Simulation summary

| Formula | Symmetry | System | Theory | Mean atomic volume [Å^3/atom] | lab value |
|---|---|---|---|---|---|
| demicheleite-(Br) (BiSBr) | - | [010] axis strained uniaxially by +2.25% | r2SCAN+D3(BJ) | 28 | unstrained BiSBr (Pnma): volume 26.00 Å³/atom (diffraction) |
| MoZrNb2O8 | Pmm2 | [010] axis strained uniaxially by +3% | DFT (PBEsol) | 10 | - |
| α-Si3N4 | P31c | -0.8% biaxial strain in the (0001) plane | GFN1-xTB (tight binding) | 11 | unstrained Si3N4 (P31c): volume 10.49 Å³/atom (diffraction) |
| bcc Ag | - | - | EAM (force field) | 17 | Ag (Fm-3m): volume 17.05 Å³/atom (293 K, diffraction) |
| rock-salt VC | Fm-3m | - | SevenNet-0 (machine-learned potential) | 9 | volume 9.14 Å³/atom (diffraction) |
| AlRuLa2O6 | P4/mmm | - | DFT (PBEsol) | 11 | - |
| β-Mn2V2O7 | C2/m | -1.5% uniaxial strain along [100] | DFT (PBE) | 13 | unstrained Mn2V2O7 (C2/m): volume 12.85 Å³/atom (diffraction) |
| wurtzite AlSb | P63mc | -0.75% uniaxial strain along [0001] | r2SCAN+D3(BJ) | 29 | unstrained AlSb (F-43m): volume 28.86 Å³/atom (diffraction) |